| Crystal | Symmetry | Case | Theory | Remark | Highest phonon wavenumber at q = 0 (without LO–TO splitting) [cm^-1] | expt. |
|---|---|---|---|---|---|---|
| BiTe (bismuth monotelluride) | Fm$\bar{3}$m | - | SevenNet-l3i5 (machine-learned potential) | without LO-TO splitting | 53 | BiTe (P-3m1): highest zone-centre phonon 128 cm⁻¹ (film, Raman at room temperature) |
| sphalerite zinc telluride | - | (001)-plane biaxial strain: +1.2% | SevenNet-0 (machine-learned potential) | without LO-TO splitting | 154 | unstrained ZnTe (zinc blende, F-43m): highest zone-centre phonon 177 cm⁻¹ (single crystal, 300 K, off-resonance Raman) |
| trigonal selenium | - | - | PBE+SOC | without LO-TO splitting | 230 | highest zone-centre phonon 236 cm⁻¹ (chain-structured selenium, powder, Raman spectroscopy) |
| Zn$_{2}$STe | R3m | uniaxial [0001] strain of +2.25% | r2SCAN meta-GGA | without LO-TO splitting | 286 | - |
| Al$_{4}$PSb$_{3}$ | P$\bar{4}$m2 | - | PET-MAD-S 1.6 (machine-learned potential) | without LO-TO splitting | 387 | - |
| Pb$_{5}$Sn$_{2}$S$_{5}$Se$_{2}$ | R3m | - | PET-OMAD-S (machine-learned potential) | without LO-TO splitting | 218 | - |
| Li2ZrWO6 | P4/m | - | DFT (PBEsol) | without LO-TO splitting | 874 | - |
| Bi$_{2}$PbSnO$_{6}$ | R$\bar{3}$ | - | MACE-MPA-0 (machine-learned potential) | without LO-TO splitting | 559 | - |
| GaSe (gallium(II) selenide) | - | two-dimensional crystal | PBE+D3(BJ) | without LO-TO splitting | 310 | - |
| NbFe$_{3}$ | Fm$\bar{3}$m | in the unit cell of NbW$_{3}$ | r2SCAN meta-GGA | without LO-TO splitting | 179 | - |
| SnPbGe$_{2}$ | Pmm2 | - | DFT (PBEsol) | without LO-TO splitting | 223 | - |
| WC-type niobium mononitride | - | - | r2SCAN meta-GGA | without LO-TO splitting | 534 | - |
| TiPb$_{2}$NbO$_{6}$ | Pmm2 | - | MACE-MPA-0 (machine-learned potential) | without LO-TO splitting | 566 | - |
| InLiO | P4/mmm | (001)-plane biaxial strain: +0.5% | DFT (PBE) | without LO-TO splitting | 358 | - |
| TiReB | Fmmm | - | MACE-MPA-0 (machine-learned potential) | without LO-TO splitting | 443 | - |
| rock-salt LuS | Fm-3m | - | DFT (PBE) | without LO-TO splitting | 275 | - |
| Na$_{2}$VNbO$_{6}$ | Fm$\bar{3}$m | - | DFT (PBEsol) | without LO-TO splitting | 917 | - |
| K$_{2}$PtBr$_{4}$ (potassium tetrabromoplatinate) | P4/mmm | (001)-plane biaxial strain: +2.4%, cell clamped out of plane | DFT (PBE) | without LO-TO splitting | 218 | unstrained K2PtBr4 (P4/mmm): highest zone-centre phonon 232 cm⁻¹ (vibrational spectroscopy) |
| ZrTiC$_{2}$ | C2/m | - | PET-OMAD-S (machine-learned potential) | without LO-TO splitting | 720 | - |
| InF$_{3}$ (indium(III) fluoride) | R$\bar{3}$c | external pressure of 10 GPa | r2SCAN meta-GGA | without LO-TO splitting | 617 | - |
| W2SeTe3 | P3m1 | -1.6% biaxial strain in the (0001) plane | PBE+D3(BJ) | without LO-TO splitting | 278 | - |
| Hg3Zn2S3Se2 | R3m | - | SevenNet-l3i5 (machine-learned potential) | without LO-TO splitting | 294 | - |
| La$_{2}$TiMoN$_{4}$ | P$\bar{6}$m2 | - | PET-MAD-S 1.6 (machine-learned potential) | without LO-TO splitting | 701 | - |
| PtIrAl | P3m1 | - | PET-OMat-S (machine-learned potential) | without LO-TO splitting | 403 | - |